{"compound": "scheelite-type PbWO₄ (001)", "system": "6.0 Å thick film", "method": "DFT (PBE)", "computed band gap [eV]": 2.63, "experiment": "bulk PbWO4 (I41/a): band gap = 4.7 eV (thermoluminescence and photocurrent)"}